Calculated properties

CuSbOSe (space group R3m), at 8 gigapascals; PBEsol; theoretical minimum direct energy gap 1.105 eV
NiAs-type BaO, -1% isotropic strain within the (0001) plane; PBE; theoretical minimum direct energy gap 2.560 eV [expt.: unstrained BaO (NaCl type, Fm-3m): smallest direct gap = 3.98 eV (single crystal, 2 K, direct gap at X point)]
cubic CsPbBr3 (space group Pm-3m); PBE; theoretical minimum direct energy gap 1.730 eV
BaPbSn2O6 (space group P4/mmm); PBEsol; theoretical minimum direct energy gap 1.843 eV
Al2O3 (space group R3m); PBEsol; theoretical minimum direct energy gap 4.068 eV [expt.: Al2O3 (corundum, R-3c): band gap = 9.1 eV (300 K, normal-incidence specular reflectance)]
ordered Sn0.5Ge0.5O (space group Cmc21); SCAN; theoretical minimum direct energy gap 2.421 eV
InGa2P3 (space group Cmc21), +2% strain along the [100] axis, no transverse cell relaxation; LDA; theoretical minimum direct energy gap 0.797 eV
ordered GaSe0.5S0.5 (space group P-6m2); HSE06@PBE; theoretical minimum direct energy gap 1.878 eV
In3Se2S, atomically thin sheet, under an in-plane biaxial strain of +0.5%; HSE06@PBE; theoretical minimum direct energy gap 2.282 eV
ordered GeS0.75Se1.25 (space group C2), +1% isotropic strain within the (001) plane; optB88-vdW; theoretical minimum direct energy gap 1.647 eV
GaAl5P3As3 (space group P3m1), +1% isotropic strain within the (0001) plane; PBEsol; theoretical minimum direct energy gap 1.375 eV
cubic SrTiO3; r2SCAN+rVV10; theoretical minimum direct energy gap 2.607 eV [expt.: smallest direct gap = 3.75 eV (perovskite, ellipsometry)]